M06 gives akimotoite (magnesium metasilicate) (space group R-3, rhombohedral) (+0.75% [1-100] uniaxial strain) a theoretical smallest valence-to-conduction band gap at the same k-point of 9.213 eV. When unstrained MgSiO3 (enstatite, Pbca) is measured, the band gap is 8.8 eV (300 K, normal-incidence specular reflectance).

HISS gives W2OF8 (space group C2/m, monoclinic) ((001)-plane biaxial strain: +3.6%) a theoretical smallest valence-to-conduction band gap at the same k-point of 1.765 eV.

HSE06 predicts that Sr2Bi2O7 (space group Imma, orthorhombic) has a theoretical smallest valence-to-conduction band gap at the same k-point of 1.797 eV.

HSE06 predicts that Pb2SeTe (space group P-6m2, hexagonal) has a theoretical smallest valence-to-conduction band gap at the same k-point of 1.287 eV. Experiment gives PbSe0.5Te0.5 (alloy, Fm-3m) a band gap of 0.3 eV (300 K, optical gap).

HSE06 predicts that CdBe3Se3Te (space group R3m, rhombohedral) has a theoretical smallest valence-to-conduction band gap at the same k-point of 2.535 eV.

PBEsol+D3(BJ) gives CuAl2SbSe2 (space group I-4m2, tetragonal) (with the lattice vectors of CuAl2AsSe2) a theoretical smallest valence-to-conduction band gap at the same k-point of 0.301 eV.

HSE06 predicts that CaZnOTe (space group P6_3mc, hexagonal) has a theoretical smallest valence-to-conduction band gap at the same k-point of 2.555 eV.

mBJ gives Cs2PbSe2O8 (space group R-3m, rhombohedral) a theoretical smallest valence-to-conduction band gap at the same k-point of 5.769 eV.